Simulation summary

HSE06+D3(BJ) predicts that In3Ga5Se5S3 [P3m1] (at p = 2 GPa) has a theoretical Eg^dir of 1.665 eV.
r2SCAN+D3(BJ) gives TiSn3SSe7 [P3m1] a theoretical Eg^dir of 0.484 eV.
HSE06 gives AgLiCdO2 [C2/m] (at the lattice parameters of NaLiCdO2) a theoretical Eg^dir of 1.319 eV.
HSE06 predicts that CdZn6S7 [R3m] has a theoretical Eg^dir of 2.843 eV.
evGW@r2SCAN predicts that InSnS3 [P-31m] (at the lattice parameters of InGeS3) has a theoretical Eg^dir of 2.198 eV.
r²SCAN predicts that rock-salt ZnO [Fm-3m] (+3.6% shear strain between [110] and [001]) has a theoretical Eg^dir of 2.766 eV. When unstrained ZnO (P63mc) is measured, the band gap is 3.37 eV (powder, 10 K, photoluminescence).
PBEsol+D3(BJ) gives Cu2ZnSnS4 [I-4] (-3% uniaxial strain along [001]) a theoretical Eg^dir of 0.170 eV.
r2SCAN+D3(BJ) gives TiSe2I2 [C2/m] (at the lattice parameters of ZrSe2I2) a theoretical Eg^dir of 0.952 eV.
GW (G0W0 from HSE06) predicts that Sc3InS6 [R3] has a theoretical Eg^dir of 3.412 eV.
GLLB-SC gives InAlPSb [Pmm2] (under biaxial strain of -1% in the (001) plane) a theoretical Eg^dir of 0.744 eV.
r²SCAN predicts that Mg2AgInSe4 [I-42m] (under biaxial strain of -1.5% in the (100) plane) has a theoretical Eg^dir of 1.681 eV.
HSE06+D3(BJ) predicts that TeSe2 [C2/m] (remark: doubtful: it relaxed to a cell whose proportions differ from the given one's by over 8%) has a theoretical Eg^dir of 0.895 eV.
DD-r2SCANH predicts that SrCa2NAs [P4/mmm] (at the lattice parameters of SrCa2NSb) has a theoretical Eg^dir of 1.317 eV.
TASK predicts that lanthanum oxide bromide [P4/nmm] (at p = 1.5 GPa) has a theoretical Eg^dir of 5.150 eV. Measurements on LaOBr (P4/nmm) at ambient pressure find an optical gap of 5.35 eV (powder, diffuse reflectance edge).
AM05 predicts that Si [C2/m] (+4.5% biaxial strain in the (001) plane, other dimensions held) has a theoretical Eg^dir of 0.211 eV. As measured, unstrained Si (phase not stated) has a smallest direct gap of 3.4 eV (4.2 K, at Γ point).
HSE06+D3(BJ) gives WMo3Se8 [P-6m2] (-0.75% uniaxial strain along [11-20]) a theoretical Eg^dir of 1.942 eV, an energy relative to the unstrained structure of 0.707 meV per atom and an axial stress under uniaxial loading (tensile positive) of -1.632 GPa.
ωB97X gives ilmenite-type magnesium metagermanate [R-3] (under biaxial strain of +1.5% in the (10-10) plane) a theoretical Eg^dir of 11.03 eV. Measurements on unstrained MgGeO3 (Pbca) find an optical gap of 5.68 eV (polycrystal, 295 K, diffuse reflectance).
DD-r2SCANH gives La3Tl3S3TeSe2 [Cm] ([100], [010] shear strain component = +5.4%) a theoretical Eg^dir of 2.830 eV.
HSE06 predicts that Cd3ZnSe4 [I-42m] has a theoretical Eg^dir of 1.630 eV.
HSE06 gives fluorite thorium oxide a theoretical Eg^dir of 6.263 eV. In experiments on it, the band gap is 5.4 eV (fluorite (cubic), single crystal, spectroscopic ellipsometry).
GLLB-SC gives B2CS [I-42d] a theoretical Eg^dir of 2.257 eV.
r2SCANh gives SiGeO4 [P1] a theoretical Eg^dir of 6.177 eV.
HSE06 gives Mg2SrO3 [P-3m1] a theoretical Eg^dir of 5.149 eV.
GW (G0W0 from PBE) gives CaBiS2Br [C2/m] (under biaxial strain of +1% in the (010) plane) a theoretical Eg^dir of 3.256 eV.